Computed values

At the DFT (PBEsol) level, HfZrC2 (P4/mmm) (ε = -3.6% along [001], all other strain components zero) shows a calculated E_g of 0.0 eV. According to PBE+D3(BJ), K4HF3 (P4/mmm) has a hole conductivity effective mass (directional harmonic mean) of 1.550 m0. At the DFT (PBEsol) level, NaBiPb2O6 (P4mm) shows a calculated E_g of 0.3 eV. At the MACE-MPA-0 (machine-learned potential) level, TiZrN2 (P-6m2) shows a V/N of 11 Å³ per atom. At the SCAN level, half-Heusler MnPdSb (F-43m) (spins alternating (111) planes) shows a calculated E_g of 0.0 eV. At the r2SCAN meta-GGA level, TaNb3C4 (Imm2) shows a V/N of 12 Å³ per atom. According to optB88-vdW, Pt2Pd2GeSi3 (Pm) has a calculated E_g of 0.0 eV. At the vdW-DF-C09 level, tetragonal chromium monoboride (I41/amd) (sheared by +2.25% between the [110] and [001] axes) shows a density of states N(E) averaged over approximately E_F ± 0.2 eV of 0.528 states/eV per atom. According to PBEsol+U, HfV3O8 (Pmmm) has a total magnetic moment per atom of 0.2 μ_B/atom. At the DFT (PBE) level, PdPt2Ni (Pmmm) (under uniaxial strain of -3.6% in the [010] direction) shows a unit-cell parameter a of 2.773 Å, a lattice constant b of 3.670 Å, a c of 5.659 Å, a density ρ of 16.01 g cm⁻³, a mean nearest-neighbor separation of 2.681 Å and a shortest Pd–neighbor distance in the first coordination shell of 2.742 Å. At the r2SCAN+rVV10 level, CdHgSeTe (Pmm2) ((001) biaxial strain, ε = -3%) shows a V/N of 31 Å³ per atom. At the DFT-LDA level, HfTaMoC3 (P-3m1) (at a pressure of 20 GPa) shows a density of states N(E) averaged over approximately E_F ± 0.4 eV of 0.333 states/eV per atom. According to DFT (PBE), manganese tetraboride (MnB4) (Immm) ((001)-layered antiferromagnetic order) (remark: doubtful: it includes the strain energy of another functional's geometry) has a ΔE vs. FM start of -6.98 meV per Mn atom. At the WC level, NiCu (P-6m2) shows a total magnetic moment per atom of 0.0 μ_B/atom. According to DFT (PBE), MgIrP2 (R3m) (at 2 GPa) has a V/N of 21 Å³ per atom. At the DFT (PBE) level, B1 sodium bromide ((111) biaxial strain, ε = +0.75%) shows a V/N of 28 Å³ per atom. Experimentally, unstrained NaBr (Fm-3m) has a volume of 26.64 Å³/atom (diffraction).